Simulation summary

CaMnFeGe2 in I-4m2 was studied in r2SCAN, where its site magnetic moment (max.) equals 3.49 μB, its saturation magnetisation μ_0M_s equals 0.00 T, its abs((N_↑ − N_↓)/(N_↑ + N_↓)) at EF equals 0.00 % and its ferromagnetic stabilization energy relative to the lowest competing magnetic order equals -73 meV per magnetic atom.
Within r2SCAN, FeCo3 in Pm-3m is found to have a modulus of rigidity of 68 GPa and a modulus of elasticity in tension of 182 GPa.
Within AFQMC on cohesion (with the RPA's size correction), Ag2ZrTeO6 in R-3 is found to have an E_coh (AFQMC) of 4.703 eV atom⁻¹ and a correlation fraction of the cohesive energy (E_coh^corr/E_coh) of 48 %.
Within r2SCAN+DMFT at 600 K with a fixed double counting, paramagnetic, Fe17Ni12 in I-43m is found to have a DMFT gap in the paramagnetic phase of 0.0 eV, a largest instantaneous local magnetic moment along one axis from DMFT of 2.73 μB and a largest PM-state long-lived site magnetic moment along one axis calculated with DMFT of 2.46 μB.
Within HSE06 fit to orders, Ni2V4O9 in Cc (transition: Curie) is found to have a mean-field Curie temperature from HSE06 energy mapping of 162 K and a Weiss temperature θ from exchange constants fitted to HSE06 spin-configuration energies of -149 K.
a (010)-oriented LiSrB3S6 surface in Cc was studied in r2SCAN+rVV10 (remark: perhaps lowered by a distortion), where its specific surface energy equals 0.66 J/m².
Within r2SCAN, a (010)-oriented Mn13Fe3 surface in Amm2 is found to have a specific surface energy of 1.80 J/m².
The (110) surface of Cu2CdSiS4 in Pmn21 was studied in r2SCAN+rVV10, where its specific surface energy equals 0.49 J/m².
Within r2SCAN+U, distrontium cerate (Sr2CeO4) in Pbam (gap: HSE06, wavelength: 589, thickness: 500) is found to have a computed Kane parameter Ep for the transition across the lowest direct bandgap of 0.00 eV.
Cd2GeSiP4 in I-4 was studied in r2SCAN+rVV10, where its density equals 4.31 g cm⁻³, its energy above the convex hull of competing phases equals 0 meV atom⁻¹ and its cohesion energy equals 3.43 eV atom⁻¹.
LaCd3(CN2)2F5 in Cm was studied in G0W0 from r2SCAN, before the exciton, where its one-shot GW bandgap before subtracting the exciton binding energy equals 4.32 eV.
LiCo4B4 in P42/n was studied in r2SCAN, where its average volume per atom equals 9.4 Å³ per atom.
NbV2O6 in P1 was studied in r2SCAN+U, where its formation energy equals -2.64 eV atom⁻¹.
Within r2SCAN, LaAgZnAs2 in P3m1 is found to have a formation energy of -0.82 eV atom⁻¹.
Within r2SCAN, TaAu2 in P6/mmm is found to have a formation energy of -0.04 eV atom⁻¹.
Within derived from the RPA on formation and cohesion (on r2SCAN's orbitals), dolomite-type SrSn(BO3)2 is found to have an E_form(RPA) normalised by the number of O atoms of -4.46 eV.
a (001)-oriented α-silver(II) fluoride surface was studied in r2SCAN, where its specific surface energy equals 0.24 J/m².
cubic nickel oxide (start: r²SCAN) was studied in G0W0 from r2SCAN, where its QP gap Eg from r2SCAN-based G0W0 equals 3.66 eV, its spin-conserving Eg^dir (G0W0/r²SCAN) equals 4.00 eV, its spin splitting of the conduction band edge (r2SCAN+G0W0) equals 0.00 eV and its valence band edge spin splitting (G0W0 on r2SCAN) equals 0.00 eV. Experiment gives NiO (Fm-3m) a band gap of 3.86 eV (powder, diffuse reflectance).
a (101)-oriented chalcopyrite AuInTe2 surface was studied in r2SCAN+rVV10, where its specific surface energy equals 0.43 J/m².
Within r2SCAN, tetragonal Ca3Mn2O7 is found to have a formation energy of -2.72 eV atom⁻¹.
Within HSE06, AgGa3As2Se2 in P-4m2 is found to have a computed energy gap of 0.94 eV.
AlTi2O5 in Cmcm was studied in r2SCAN+U, where its density equals 3.86 g cm⁻³ and its energy above the convex hull of competing phases equals 37 meV atom⁻¹.
Within derived from the RPA on formation and cohesion (on r2SCAN's orbitals), Cu4TiS4 in I-42m is found to have an E_form(RPA) normalised by the number of S atoms of -1.58 eV.
Within r2SCAN, YPdZn in Pnma (NM calculation) is found to have a formation energy of -0.77 eV atom⁻¹.
Ti2CuSi4 in Cmcm was studied in r2SCAN, where its density equals 4.65 g cm⁻³, its energy above the convex hull of competing phases equals -6 meV atom⁻¹, its cohesion energy equals 5.05 eV atom⁻¹ and its DOS at EF equals 0.31 per eV per atom.
Within HSE06, rubidium telluride (Rb2Te) in P63/mmc is found to have a computed energy gap of 2.18 eV. As measured, Rb2Te (phase not stated) has a band gap of 3.3 eV.
Within r2SCAN, lithium gallium hydride (LiGaH4) in Cmcm (remark: the crystal is unstable) is found to have a reaction energy for H2 evolution of -0.05 eV per molecule.
FePt5 in Cmmm was studied in r2SCAN, where its average volume per atom equals 14.9 Å³ per atom.
MgMnAl in Imma (double counting: fixed, bands: r2scan, kelvin: 600) was studied in r2SCAN+DMFT at 600 K with a fixed double counting, where its percentage of magnetic-ion-derived states at the poorer edge of the DMFT gap Eg, reported as 0 if Eg is zero or set by a wide band equals 0.00 % and its mean long-time local moment on manganese in dynamical mean-field theory equals 2.60 μB.
Within r2SCAN, chromium(III) selenide (Cr2Se3) in P-31c is found to have a site magnetic moment (max.) of 3.02 μB, a saturation magnetisation μ_0M_s of 0.68 T, an abs((N_↑ − N_↓)/(N_↑ + N_↓)) at EF of 99 % and a ferromagnetic stabilization energy relative to the lowest competing magnetic order of 14 meV per magnetic atom. In experiments on Cr2Se3 (R-3), the ordered moment is 2.6 μB (for Cr, 6.5 K, quoted from the magnetic structure study of Adachi et al.).
Within r2SCAN+rVV10, NaAgCdS2 in P3m1 is found to have a formation energy of -0.74 eV atom⁻¹.
a (210)-oriented SrAg9Al2 surface in I41/amd was studied in r2SCAN, where its specific surface energy equals 0.89 J/m².